Calculated properties

| Compound | Symmetry | System | Theory | Remark | Result | observed |
|---|---|---|---|---|---|---|
| rhombohedral In4BP2As3 | R3m | - | DFT-PBEsol | - | lowest Γ-point phonon frequency excluding acoustic modes (imaginary reported as negative) 32.54 cm⁻¹ | - |
| orthorhombic germanium oxide | Ima2 | uniaxial ε_[100] = +2%, ε_⊥ = 0 | DFT-r2SCAN | - | lowest Γ-point phonon frequency excluding acoustic modes (imaginary reported as negative) 83.23 cm⁻¹; mean electronic dielectric constant ε_∞ 2.296; n_∞ (orientational average) 1.515 | unstrained GeO2 (P42/mnm): electronic permittivity 4.4 (along c); unstrained GeO2 (hexagonal, P3121): refractive index 1.71 |
| orthorhombic Nb2PtAl3 | Cmmm | +2% biaxial strain parallel to (001), zero out-of-plane strain | DFT-HSE06 | - | lowest Γ-point phonon frequency excluding acoustic modes (imaginary reported as negative) 48.04 cm⁻¹ | - |
| trigonal ZrMo2S8 | P-3m1 | - | rVV10 | - | lowest Γ-point phonon frequency excluding acoustic modes (imaginary reported as negative) -26.83 cm⁻¹ | - |
| orthorhombic In2SbPS6 | Pmn2_1 | - | DFT-r2SCAN | - | lowest Γ-point phonon frequency excluding acoustic modes (imaginary reported as negative) -156.9 cm⁻¹ | - |
| orthorhombic diantimony pentoxide | Fdd2 | - | DFT-r2SCAN | - | lowest Γ-point phonon frequency excluding acoustic modes (imaginary reported as negative) 84.16 cm⁻¹; mean electronic dielectric constant ε_∞ 3.903; n_∞ (orientational average) 1.976 | Sb2O5 (phase not stated): refractive index 2 (mean index) |
| trigonal BeCaSSe | P3m1 | - | DFT-PBEsol | - | lowest Γ-point phonon frequency excluding acoustic modes (imaginary reported as negative) 52.15 cm⁻¹ | - |
| rhombohedral MnCoF6 | R-3 | - | PET-OMat-S (machine-learned potential) | not the ground state | lowest Γ-point phonon frequency excluding acoustic modes (imaginary reported as negative) 113.4 cm⁻¹ | - |
| cubic Nb3AlC | Pm-3m | - | DFT-PBEsol | - | lowest Γ-point phonon frequency excluding acoustic modes (imaginary reported as negative) 169.0 cm⁻¹ | - |
| rhombohedral NaRhSe2 | R-3m | - | DFT-PBEsol | - | lowest Γ-point phonon frequency excluding acoustic modes (imaginary reported as negative) 111.7 cm⁻¹ | - |
| monoclinic ordered AgInTe0.5Se1.5 | C2 | - | MACE-MPA-0 (machine-learned potential) | - | lowest Γ-point phonon frequency excluding acoustic modes (imaginary reported as negative) 27.87 cm⁻¹ | - |
| orthorhombic trifluorosilane | Cmc2_1 | at p = 3 GPa | SevenNet-0+D3(BJ) (machine-learned potential) | - | lowest Γ-point phonon frequency excluding acoustic modes (imaginary reported as negative) 27.65 cm⁻¹ | - |
| Sn3Si6C | Imm2 | at 4 GPa | DFT-PBEsol | - | lowest Γ-point phonon frequency excluding acoustic modes (imaginary reported as negative) 45.46 cm⁻¹ | - |
| cubic Fe3Ge | Fm-3m | uniaxial ε_[111] = +2.4%, ε_⊥ = 0 | MACE-MPA-0 (machine-learned potential) | - | lowest Γ-point phonon frequency excluding acoustic modes (imaginary reported as negative) 176.8 cm⁻¹ | - |
| cubic vanadium trialuminide | Pm-3m | at p = 12 GPa | MACE-MPA-0 (machine-learned potential) | - | lowest Γ-point phonon frequency excluding acoustic modes (imaginary reported as negative) 219.8 cm⁻¹ | - |
| rhombohedral silver aluminum diselenide | R-3m | - | DFT-r2SCAN | - | lowest Γ-point phonon frequency excluding acoustic modes (imaginary reported as negative) 45.98 cm⁻¹ | - |